Calculated properties

TaZn2 (space group #194)
functional: r²SCAN
compression modulus: 168 GPa

C40 niobium digermanide, ion: Ge, by: vacancy, directions: 1
functional: r2SCAN (on a learned potential's structures, which DFT didn't relax again where its forces were small, with any size correction from that potential's own relaxations)
Ge vacancy migration barrier along the lowest-energy path: 0.34 eV

TiNb3Sn2C2 (space group #156), He interstitial
functional: r²SCAN
remark: in a cell of 24 atoms
interstitial helium binding energy: -3.10 eV
volume change on inserting one He atom: 10.4 Å3

Mg2HgSe3 (space group Cc)
functional: derived from HSE06, and from the study of doping limits (r2SCAN, against HSE06's band edges)
width of the Fermi-level window between the doping limits: 1.96 eV

Mn6Fe7 (space group R-3m)
functional: r²SCAN
G: 83 GPa
modulus of elasticity: 201 GPa

MAX-phase Ti2AlN, (20-21) facet
functional: r2SCAN+rVV10
E_surf: 2.24 J/m^2

Hf8Ti8Pd48C (space group #156), spin polarization neglected
functional: r²SCAN
formation enthalpy: -0.69 eV atom⁻¹

Li4PdSn (space group #156)
functional: r²SCAN
formation enthalpy: -0.40 eV atom⁻¹

PrPt5 (space group #191)
functional: r2SCAN+rVV10
calculated density: 16.87 g/cc
energy relative to competing phases: -63 meV/atom
DOS at E_F: 0.66 per eV per atom

BaSr3Ti4O12 (space group #107)
functional: derived from the study of a defect (r2SCAN, against HSE06's band edges), and from the study of self-trapping (r2SCAN, with the carrier's self-interaction removed)
ΔE for replacing h⁺ with H⁺: -1.02 eV

UH2I2 (space group P-3m1)
functional: r2SCAN+rVV10
V/N: 21.1 Å³ per atom

YSbSe3 (space group #11)
functional: HSE06
computed bandgap energy: 1.38 eV

Ni2Ge3O8 (space group #12), (001) facet
functional: r²SCAN
E_surf: 0.55 J/m^2

YTiNbO6 (space group #14), (131) facet
functional: r²SCAN
E_surf: 1.11 J/m^2

Zr2SnO2 (space group #139)
functional: r2SCAN+rVV10
calculated density: 6.99 g/cc
energy relative to competing phases: 131 meV/atom
cohesive energy: 6.63 eV atom⁻¹
DOS at E_F: 0.43 per eV per atom

Zn2VN3 (space group #36)
functional: HSE06
computed bandgap energy: 2.34 eV
experimental value: Zn2VN3 (alloy, P63mc): band gap 2.15 eV (film, optical transmittance edge)

magnesium metaphosphate (space group #15)
functional: HSE06
magnetic moment: 0.00 μB/atom

La3NbSi6O18 (space group #1)
functional: r²SCAN
maximum local magnetic moment: 0.95 μ_B
saturation magnetization: 0.06 T

FeCoAl2 (space group #123)
functional: r²SCAN
calculated density: 5.95 g/cc
energy relative to competing phases: 44 meV/atom
cohesive energy: 4.49 eV atom⁻¹
DOS at E_F: 0.44 per eV per atom

FeZn6 (space group #225)
functional: r²SCAN
magnetic moment: 0.00 μB/atom

Ni3Ir2 (space group #12)
functional: r²SCAN
calculated density: 15.46 g/cc
energy relative to competing phases: 28 meV/atom
cohesive energy: 5.63 eV atom⁻¹
DOS at E_F: 1.09 per eV per atom

Zn2SnSiAs4 (space group I-4), (100) surface
functional: r²SCAN
remark: on (100), C next to Sn and Zn, O to Sn, at a higher saddle than the lowest, with the bond at 1.27 Å
CO2 dissociation TS energy (r2SCAN): 0.82 eV

In4Se3S2 (space group C2/m)
functional: r2SCAN+rVV10
compression modulus: 26 GPa

ZnInAsTe (space group #31)
functional: the study of doping limits (r2SCAN+rVV10, against HSE06's band edges)
E_pin(p-type) − E_VBM: 0.04 eV
n-type Fermi-level limit below E_C: 0.11 eV
lower of the two doping limits, each measured into the gap from its band edge: 0.04 eV

higher manganese silicide Mn4Si7, (110) facet
functional: r²SCAN
remark: may be polar
E_surf: 1.83 J/m^2

wurtzite-derived magnesium germanium nitride, (010) facet
functional: r2SCAN+rVV10
semi-local DFT electron affinity (EA): 2.62 eV
ionisation potential from a semi-local functional: 5.96 eV

CaBe2Ge2-type LaNi2As2
functional: r²SCAN
computed bandgap energy: 0.00 eV

GdMnAl4 (space group #51)
functional: r²SCAN
maximum local magnetic moment: 7.18 μ_B
saturation magnetization: 0.58 T
abs((N_↑ − N_↓)/(N_↑ + N_↓)) at E_F: 69 %
FM stabilisation energy against the most favourable competing order: -64 meV per magnetic atom

HfZr (space group P-6m2), (10-10) surface, sites: 2
functional: RPA, on RPBE's structures
CO adsorption energy (RPA): -2.79 eV

CaNbPd6 (space group P4/mmm), (112) surface
functional: r²SCAN
E_vac − E_F: 4.22 eV

Rb4ThO4 (space group #12), (001) facet
functional: r²SCAN
E_surf: 0.11 J/m^2

Zr8Ga4CN3 (space group P-3m1), (01-12) surface
functional: r²SCAN
E_vac − E_F: 3.73 eV